Calculated properties

Compound; Symmetry; Case; Method; Remark; top zone-centre optical mode [cm⁻¹]; experimental value
Ta2WS2Se4; Cm; -; rVV10; without LO-TO splitting; 373; -
CdI2-type SiS2; -; [11-20] axis strained uniaxially by +0.5%; PBEsol+D3(BJ); without LO-TO splitting; 583; unstrained SiS2 (bulk chain structure of edge-sharing tetrahedra, Ibam): highest zone-centre phonon 630 cm⁻¹ (Raman)
ordered Cd0.25Zn0.75S0.75Te0.25; P3m1; [1-100] axis strained uniaxially by -0.75%; r2SCAN; without LO-TO splitting; 334; -
ordered Cd0.8Hg0.2S0.6Se0.4; Imm2; -; PET-OMat-S+D3(BJ) (machine-learned potential); without LO-TO splitting; 282; -
ordered HfSn0.5Ge0.5O4; Cmm2; -; PET-OMat-S (machine-learned potential); without LO-TO splitting; 763; -
HgZn2S3; I212121; -; MACE-MPA-0 (machine-learned potential); without LO-TO splitting; 297; -
PbAt2; P63mc; -; rVV10; "doubtful: the cell may not be fully relaxed; without LO-TO splitting"; 106; -
Cu2MgGeSSe3; Cm; at 2 GPa; r2SCAN; without LO-TO splitting; 357; -
VZr3N2; Amm2; -; PET-MAD-S 1.6 (machine-learned potential); without LO-TO splitting; 548; -
N2SeS2O2; C2/c; at p = 2 GPa; rVV10; without LO-TO splitting; 1118; -
MoAl; P4/mmm; -; EAM (force field); without LO-TO splitting; 281; -
ScSi2; Cmcm; -; r2SCAN; without LO-TO splitting; 454; -
defect chalcopyrite Ga2MnS4; -; +3% biaxial strain parallel to (001); HSE06; without LO-TO splitting; 360; -
ordered InAs0.2Sb0.8; R3m; -; PBEsol; without LO-TO splitting; 203; -
6H-CdI2; P3m1; -; HSE06+D3(BJ); without LO-TO splitting; 155; -
PdSe2; Pa-3; -; PBEsol; without LO-TO splitting; 196; PdSe2 (orthorhombic puckered pentagonal layered, Pbca): highest zone-centre phonon 271.5 cm⁻¹ (300 K, Raman)
Ti2ZrBa3O9; P-3m1; -; PBEsol; without LO-TO splitting; 771; -
Ag2TeI6; P-31m; -; rVV10; without LO-TO splitting; 134; -
LaZrBiO6; P312; -; SevenNet-l3i5 (machine-learned potential); without LO-TO splitting; 599; -
AsPO4; Cmcm; -; PBEsol; without LO-TO splitting; 1061; -
Sr2LaNbO6; Fm-3m; -; r2SCAN; without LO-TO splitting; 844; -
ordered Pt2Ge0.5Si0.5; P4/mmm; -; MACE-MPA-0 (machine-learned potential); without LO-TO splitting; 340; -
CuCdAs; P63mc; on the lattice of CuZnAs; PET-MAD-S 1.6 (machine-learned potential); without LO-TO splitting; 255; -
Ta2LuLaO8; C2; -; r²SCAN+D3(BJ); without LO-TO splitting; 819; -